Crystal & Space group & observed & Method & Result \\
\hline
Ru$_{4}$Mg$_{3}$Y$_{7}$Cl$_{2}$ & P4mm & - & r2SCAN+rVV10 & volume 22.6 Å³ per atom \\
Tl2VO2F3 & Cm & - & at 0 K, r2SCAN & largest clamped Pockels coefficient r 8.32 pm/V; largest clamped n³r 45.6 pm/V; clamped n³r over the permittivity along the field in the best direction 2.73 pm/V \\
Zr2Nb2MoAl & Cmcm & - & r2SCAN & volume 19.0 Å³ per atom \\
RhK$_{2}$C$_{6}$Sb$_{2}$ & P$\bar{3}$m1 & - & r2SCAN & phonon-limited resistivity at 300 K along the best direction in r2SCAN 16.54 μΩ cm; ratio of the highest to the lowest resistivity by direction in r2SCAN 95.24; phonon-limited resistivity at 77 K by Ziman's formula in r2SCAN 5.11 μΩ cm; rise of the phonon-limited resistivity with temperature at 300 K in r2SCAN 0.379 % per K; Drude lifetime of the electrons at 300 K in r2SCAN 16.0 fs; plasma energy in r2SCAN 3.52 eV \\
WTcSb & F-43m & - & optB86b-vdW & formation energy 0.25 eV per atom \\
BaSi6 & C2/m & - & r2SCAN+rVV10, from the Fermi surface & mean plasma frequency 1.25 eV \\
HfS2 & R-3m & - & r2SCAN+D4 & volume 23.3 Å³ per atom \\
CsAsS$_{2}$O$_{8}$ & P1 & - & r2SCAN+rVV10 & density 3.62 g/cm³; energy above competing phases 11 meV/atom; cohesive energy 4.28 eV/atom \\
SnAg$_{5}$ & R32 & - & r2SCAN & density 9.98 g/cm³; energy above competing phases 15 meV/atom; cohesive energy 2.92 eV/atom; states at Fermi level 0.28 per eV per atom \\
PtBeZn & F-43m & - & r2SCAN & volume 15.1 Å³ per atom \\
ilmenite-type SnTiO$_{3}$ & - & band gap 1.82 eV (powder, diffuse reflectance) & HSE06 & computed band gap 1.89 eV \\
Th$_{3}$CuPO$_{5}$ & P3m1 & - & r2SCAN & computed least direct gap 1.04 eV \\
Sc$_{2}$ZnS$_{4}$ & Fd$\bar{3}$m & band gap 2.07 eV (powder, diffuse reflectance) & HSE06 & computed band gap 1.57 eV \\
Sn$_{3}$Te$_{2}$I$_{2}$ & R$\bar{3}$m & - & r2SCAN+rVV10, averaged at 300 K & mean hole mass 0.18 mₑ \\
In$_{3}$TlI$_{4}$ & Pmm2 & - & r2SCAN+rVV10 & formation energy -0.57 eV per atom \\
CeRh & Cmcm & - & phonons alone in r2SCAN, at 300 K & mean free path of electrons at 300 K in r2SCAN 5.0 nm \\